TiNbCo4Al2 (P-4m2) (-0.5% (001) biaxial strain) was studied in PET-OMat-S (machine-learned potential), where its mean atomic volume equals 12.9 Å³/atom.
Within MACE-MPA-0+D3(BJ) (machine-learned potential), ordered MoS1.75Se0.25 (P3m1) is found to have a bulk modulus of 80 GPa.
Within GFN1-xTB (tight binding), wurtzite gallium(III) nitride (P6_3mc) (10 GPa) is found to have a bulk modulus of 142 GPa. Experimentally, GaN (wurtzite, P63mc) at ambient pressure has a bulk modulus of 207 GPa (single crystal, X-ray diffraction).
Within DFT (PBE), GaAl2SbAs2 (I-4m2) (2 GPa) is found to have a volumetric change of -3.161 %.
Within DFT (PBE), Ta2Mo4CN5 (P3m1) (-2% (0001) biaxial strain) is found to have an out-of-plane strain normal to (0001) of 1.064 %.
Sr2HfNbO6 (P4/mmm) (3 GPa) was studied in r²SCAN+D3(BJ)-ATM, where its near-Fermi-level density of states (DOS, window half-width ≈ 0.2 eV) equals 0.223 states/eV per atom.
Within PBE+D3, CaZn3O4 (R3m) (-3.6% uniaxial strain along [11-20]) is found to have a calculated E_gap of 1.08 eV.
Within DFT (PBEsol), CuAu-ordered Ga2AsSb (P-4m2) (+0.5% uniaxial strain along [001]) is found to have a mean atomic volume of 25.6 Å³/atom.
Within DFT (PBEsol), Si2GeO6 (C222) (uniaxial strain ε = +0.8% along [100]) is found to have a mean atomic volume of 14.7 Å³/atom.
Within PET-OMAD-S (machine-learned potential), Zr3Si3N8 (R3) is found to have a mean atomic volume of 11.7 Å³/atom.
In5Cl9 (R-3c) (6 GPa) was studied in r2SCAN meta-GGA, where its directional harmonic mean hole mass ⟨1/mh*⟩⁻¹ equals 1.503 mₑ.
Within DFT (PBE), a freestanding sheet of SnSSe is found to have an average in-plane Young's modulus Y2D of 60.41 N/m.
Within rev-vdW-DF2, CuSb4AlTe8 (C2/m) (uniaxial strain ε = +2% along [010]) is found to have an E(ε) − E(0) of 1.730 meV/atom and a uniaxial tensile stress (negative in compression) of 0.918 GPa.
rocksalt tin monotelluride was studied in DFT (PBEsol), where its mean atomic volume equals 31.1 Å³/atom. In experiments on it, the volume is 31.55 Å³/atom (diffraction).
Within DFT (PBEsol), Ga2Al2P3As (Pm) (+2.4% uniaxial strain along [100]) is found to have a mean atomic volume of 21.1 Å³/atom.
WVO4 (Cmmm) (NSP calculation) was studied in LDA+U, where its mean atomic volume equals 10.1 Å³/atom.
tetrataenite (NiFe) was studied in DFT (PBEsol), where its net magnetization equals 1.59 μ_B/atom. Measurements on Fe0.5Ni0.5 (alloy, Fm-3m) find a saturation moment per atom of 1.56 μB (single crystal, 300 K, disordered, volume magnetization).
MnCoSn2 (P2/m) was studied in DFT-LDA, where its calculated E_gap equals 0.00 eV.
Within DFT (PBE), HfZrNbN3 (Imm2) is found to have a mean atomic volume of 11.6 Å³/atom.
Within vdW-DF-cx, fluorite-type stannic oxide (at the lattice parameters of ZrO2) is found to have a calculated E_gap of 0.00 eV. When unstrained SnO2 (rutile, P42/mnm) is measured, the band gap is 3.7 eV.
Au3Ag2Cu2Al2 (P3m1) was studied in r2SCAN meta-GGA, where its near-Fermi-level density of states (DOS, window half-width ≈ 0.2 eV) equals 0.266 states/eV per atom.
ThGeSe (I4/mmm) was studied in PET-MAD-S 1.6 (machine-learned potential), where its formation enthalpy equals -1.50 eV atom⁻¹.
titania (TiO2) (P3_221) (uniaxial strain ε = +0.8% along [1-100]) was studied in PBEsol+U (remark: doubtful), where its directional harmonic mean hole mass ⟨1/mh*⟩⁻¹ equals 1.748 mₑ. Measurements on unstrained TiO2 (anatase, I41/amd) find a hole mass of 0.8 m_e (298 K).
Within MACE-MPA-0+D3(BJ) (machine-learned potential), MgBiSbSe4 (C2/m) (uniaxial strain ε = -1% along [100]) is found to have an E(ε) − E(0) of 0.348 meV/atom and a uniaxial tensile stress (negative in compression) of -0.432 GPa.
Within DFT (PBEsol), lutetium orthotantalate (LuTaO4) (Pnc2) (remark: doubtful) is found to have a cell parameter along the b axis of 4.973 Å and a ⟨d⟩ from the Lu site to its 6 NNs of 2.204 Å.
Sn2S2SeTe (P3m1) (+3.38% shear strain between [11-20] and [1-100]) was studied in PBE+D3(BJ), where its mean distance to the closest neighbouring atom equals 2.677 Å, its minimum first-shell distance around Te equals 2.918 Å and its longest Te bond length in the first coordination shell equals 2.928 Å.
SbB3O6 (C2) was studied in DFT (PBEsol), where its shear modulus (VRH average) equals 34.14 GPa, its E_VRH equals 83.68 GPa, its ν_VRH equals 0.226, its longitudinal sound speed in the polycrystalline material equals 5.083 km/s and its transverse sound velocity vt of the polycrystalline aggregate equals 3.025 km/s.
hunchunite (Au2Pb) (+1.6% biaxial (001) strain at constant perpendicular cell length) was studied in r2SCAN meta-GGA (remark: doubtful), where its E(ε) − E(0) equals 6.789 meV/atom.
In5P4As (Cm) was studied in GFN1-xTB (tight binding), where its lowest Γ-point phonon frequency excluding acoustic modes (imaginary reported as negative) equals 36.69 cm⁻¹.
SnSi5Ge6 (C2) was studied in HSE06@PBE, where its calculated E_gap equals 1.01 eV.
Within HSE06 hybrid DFT, a sheet of Ga4Te2SeS (remark: doubtful: differences from other cells or methods may come from unequal k-meshes, smearings or other settings) is found to have an E_vac − E_CBM of 3.53 eV.
hcp Y (P63/mmc) (+2.4% biaxial strain in the (0001) plane, other dimensions held) was studied in DFT (PBE), where its lowest Γ-point phonon frequency excluding acoustic modes (imaginary reported as negative) equals 89.79 cm⁻¹.